First-principles data

DFT-PBEsol predicts that the W-Mn compound W4Mn3 (R-3m, #166) (remark: without LO-TO splitting) has a highest zone-center phonon of 240 cm-1.
HSEsol gives zinc lutetium aluminum selenide (ZnLuAlSe4) (I-4, #82) (under 1 GPa) an onset of strong absorption (10 per μm) of 3.581 eV, a reflectance at 589 nm of 24.79 %, a refractive index at 589 nm of 2.983, an extinction coefficient at 589 nm of 0.000, a refractive index at 193 nm of 2.254 and an extinction coefficient at 193 nm of 2.256.
DFT-PBEsol gives Ag2GaSbTe4 (Ama2, #40) a formation energy of -0.03 eV/atom.
DFT-HSE06 gives Al2As7B3Ga2 (R3m, #160) (+1.5% (0001) biaxial strain) a volume of 19.2 Å³/atom.
optB88-vdW gives AgGaS2 (silver gallium sulfide) (R-3m, #166) a theoretical band gap of 0.90 eV. Experimentally, AgGaS2 (I-42d) has a band gap of 2.73 eV.
DFT-PBEsol predicts that Mn2B2Ge (Cmmm) has a formation energy of -0.20 eV/atom.
DFT-PBEsol gives LaMnNSi (P4/nmm, #129) (ferromagnetically ordered) a density of states within about 0.4 eV of the Fermi level of 0.468 states/eV per atom, a spin polarisation near the Fermi level of 25.04 % and a largest spin moment on one atom of 1.476 μB.
DFT-r2SCAN gives UCo5Si3 (P4/mmm) (remark: doubtful) a volume of 12.9 Å³/atom.
r2SCAN+D3(BJ) predicts that C6HF2N3O6 (C2, #5) has a formation energy of -0.28 eV/atom.
DFT-HSE06 predicts that gamma-Cu9In4 (under 5 GPa) has a density of states within about 0.4 eV of the Fermi level of 0.131 states/eV per atom.
DFT (LDA) predicts that potassium tantalum selenide (KTaSe2) (P6_3/mmc, #194) has an elastic constant C13 of 38.48 GPa, an elastic constant C33 of 144.6 GPa, an elastic constant C44 of 45.65 GPa, a Poisson's ratio (Hill average) of 0.234, a longitudinal speed of sound in a polycrystal of 4.281 km/s and a transverse speed of sound in a polycrystal of 2.522 km/s.
WC gives Ba4BrPTe2 (I4/mmm, #139) a volume of 39.4 Å³/atom.
PET-OMat-S (machine-learned potential) predicts that ordered Mg0.25Cd0.75Te (P-43m, #215) has a shear modulus (Hill average) of 12.41 GPa, a Young's modulus (Hill average) of 33.28 GPa, an elastic constant C11 of 44.70 GPa, an elastic constant C12 of 29.96 GPa, an elastic constant C44 of 17.59 GPa and a Poisson's ratio (Hill average) of 0.341.
DFT-HSE06 gives cubic Ba2BiTaO6 (Fm-3m) a volume of 15.9 Å³/atom.
DFT-HSE06 predicts that barium zinc lead silicide (Ba3Zn2Pb2Si2) (Cm, #8) has a theoretical band gap of 0.00 eV.
HSE06+BSE predicts that CdF4H2 (C2/m, #12) (under 7.5 GPa) has a binding energy of the lowest direct exciton of 1.150 eV and a refractive index at 589 nm with excitons of 1.552.
DFT-r2SCAN predicts that ordered Mg0.875Zn0.125O (R-3m, #166) has a volume of 9.3 Å³/atom.
DFT (LDA) predicts that copper magnesium germanide (Cu6MgGe) (Cmmm, #65) (ordered Cmmm structure) (remark: doubtful: it includes the strain energy of another functional's geometry) has an energy relative to the P4/mmm order of 3.773 meV/atom.
evGW0@PBEsol predicts that Al2Se3 (aluminum selenide) (Pna2_1, #33) (under 3 GPa) has a theoretical smallest direct gap of 1.693 eV. In the lab, Al2Se3 (defect wurtzite, P63mc) at ambient pressure shows a band gap of 3.1 eV (300 K).
PBE0 predicts that lutetium bismuth oxide (LuBiO4) (P2_1/c, #14) (uniaxially strained by +1% along [001]) has a theoretical band gap of 3.11 eV.
HSEsol gives ordered MgTiIrIn0.5Al0.5 (P-4m2, #115) (+0.5% (001) biaxial strain) a theoretical band gap of 1.25 eV.
SCAN+rVV10 predicts that molybdenum vanadium telluride (MoVTe4) (P-3m1, #164) (-1% (0001) biaxial strain) has a magnetic moment of 0.17 μB/atom.
DFT-r2SCAN gives hafnium titanium chromium nitride (Hf2Ti2Cr3N7) (R3m, #160) (remark: doubtful) a magnetic moment of 0.44 μB/atom.
WC gives L12 Au3Cu a volume of 16.0 Å³/atom. When it is measured, the volume is 15.76 Å³/atom (diffraction).
N12 gives tungsten aluminum oxide (WAlO4) (P-42_1m, #113) a density of states within about 0.4 eV of the Fermi level of 0.600 states/eV per atom.
PET-MAD-S 1.6 (machine-learned potential) predicts that barium copper telluride (BaCuTe2) (P4/nmm, #129) has a lowest optical phonon at the zone centre (negative if imaginary) of 32.32 cm⁻¹.
PET-OMAD-S (machine-learned potential) gives lead tin cadmium selenide (PbSnCdSe3) (I4mm, #107) a formation energy of -0.47 eV/atom.
DFT-HSE06 predicts that gold scandium indium sulfide (Au2ScInS4) (P222_1, #17) (lattice parameters set to Ag2ScInS4 values) has a theoretical band gap of 2.16 eV.
PET-OMat-S (machine-learned potential) predicts that BaCrSe3 (Pm-3m) (remark: not the ground state) has a formation energy of -0.91 eV/atom.
DFT-r2SCAN gives RuO2 (ruthenium dioxide) (C2/m, #12) (+0.5% (001) biaxial strain) a volume of 11.2 Å³/atom. Experiment gives unstrained RuO2 (P42/mnm) a volume of 10.46 Å³/atom (diffraction).
rev-vdW-DF2 predicts that CuSiO3 (Pmma) (-1.6% biaxial strain in the (001) plane) (remark: not the ground state; doubtful: the gap is so narrow that the bands may be inverted) has a hole mass (harmonic mean over directions) of 2.236 m_e.
PET-OMat-S (machine-learned potential) gives manganese palladium nitride (MnPdN2) (I-42d, #122) a volume of 11.3 Å³/atom.